Calculated properties

When IrSbP [P21/c] (ε_biax = +1.5% in the (001) plane) is calculated with SevenNet-0 (machine-learned potential), the mean atomic volume is 19 Å^3/atom.
We ran DFT-r2SCAN on Ga3NPSb [P3m1] and found that its formation enthalpy is -0.1 eV atom⁻¹.
When GaInPSb [R3m] is calculated with PET-OMat-S (machine-learned potential), the mean atomic volume is 28 Å^3/atom.
We ran r2SCAN+rVV10 on Al3GaInSb5 [R3m] and found that its formation enthalpy is -0.2 eV atom⁻¹.
We ran DFT-HSE06 on In4Cd3ZnMg4 [P-43m] and found that its mean atomic volume is 25 Å^3/atom.
We ran DFT-r2SCAN on CdHg2Te3 [Imm2] and found that its ρ is 7.005 g/cm3, its average nearest-neighbor distance ⟨dNN⟩ is 2.841 angstrom, its lattice parameter a is 4.650 angstrom, its cell parameter along the b axis is 13.93 angstrom, its cell parameter along the c axis is 6.559 angstrom and its average of the 4 shortest interatomic distances from the Cd site is 2.839 angstrom.
We ran DFT-HSE06 on IrMo3 [Pm-3n] (-2% axial strain in the [111] direction) and found that its computed band gap Eg is 0.0 eV. In the lab, unstrained IrMo3 (Pm-3n) shows a band gap of 0 eV (a metal, no gap).
We ran HSE06+D3 on Ga2Au2Se3S [Pm] (using the Au2Al2Se3S cell parameters) and found that its average nearest-neighbor distance ⟨dNN⟩ is 2.367 angstrom and its average of the 4 shortest interatomic distances from the Ga site is 2.399 angstrom.
We ran DFT-PBEsol on Cd5MgS6 [Cm] (ε_biax = -2.4% in the (010) plane) (remark: without LO-TO splitting) and found that its highest optical phonon frequency at Γ is 348 1/cm.
When SrGeSn2O6 [Imm2] is calculated with MACE-MPA-0 (machine-learned potential) (remark: without LO-TO splitting), the highest optical phonon frequency at Γ is 671 1/cm.
When ZnZr3Ti2 [P4/mmm] (on the lattice of MgZr3Ti2) is calculated with DFT-PBEsol (remark: doubtful), the electron-phonon resistivity at 300 K is 172 μΩ·cm.
We ran DFT-HSE06 on Cu4Al [C2/m] and found that its computed band gap Eg is 0.0 eV.
When SrNaSb [F-43m] is calculated with DD-PBE0, the computed band gap Eg is 2.2 eV.
We ran rVV10 on Ga2LuYTe6 [Cm] and found that its bulk modulus B is 27 GPa.
When PdMn3 [Pm-3m] is calculated with rMS-RPBEl (remark: doubtful), the mean atomic volume is 12 Å^3/atom.
When Ru3WC4 [R3m] is calculated with DFT (LDA) (remark: doubtful: it relaxed to a cell whose proportions differ from the given one's by over 8%), the computed band gap Eg is 0.0 eV.